DFT results

| Formula | Symmetry | Case | Functional | Remark | Result | observed |
|---|---|---|---|---|---|---|
| Cu$_{3}$MgS$_{2}$Te$_{2}$ | R3m | - | HSE06 | - | theoretical energy gap 0.00 eV | - |
| B$_{4}$FeMn$_{3}$ | Pm | - | BEEF-vdW | - | DOS within ~0.4 eV of E$_{F}$ 0.473 states/eV per atom; spin polarisation near the Fermi level -22.66 %; largest single-site spin moment (m$_{max}$) 2.025 μB | - |
| LaNbO$_{4}$ | I4$_{1}$/amd | - | PET-OMAD-S+D3(BJ) (machine-learned potential) | - | average lattice thermal conductivity at room temperature 2.759 W m-1 K-1; κ$_{L}$ perpendicular to c at room temperature 2.438 W m-1 K-1; c-axis κ$_{lat}$ at room temperature 3.402 W m-1 K-1; Tr(κ$_{L}$)/3 at room temperature with zero isotopic mass variance 2.761 W m-1 K-1 | - |
| Ba$_{2}$CaO$_{3}$ | Immm | - | PBEsol | without LO-TO splitting | highest Γ-point phonon frequency 354 cm-1 | - |
| fluorite-type AuIn$_{2}$ | - | under uniaxial strain of -0.8% in the [111] direction | PBEsol+SOC | - | V/N 23.1 Å³/atom | unstrained AuIn2 (Fm-3m): volume = 22.91 Å³/atom (diffraction) |
| NaPRb$_{2}$ | P6$_{3}$/mmc | (0001)-plane biaxial strain: +0.75% | PBEsol | - | V/N 33.2 Å³/atom | - |
| Rh3Ag2Sb | P-3m1 | +1.2% biaxial strain in the (0001) plane | r2SCAN | - | unit-cell parameter a 4.522 Å; c-axis lattice parameter 5.434 Å; ρ$_{calc}$ 11.15 g/cm3; mean NN distance 2.710 Å; shortest Ag–X distance (X in the first shell) 2.707 Å; longest Ag–neighbour distance in the first coordination sphere 3.269 Å | - |
| Ca2Mg2Se3S | Amm2 | - | PBEsol | - | average ε$_{∞}$ 5.513; polarization-averaged long-wavelength refractive index 2.348 | - |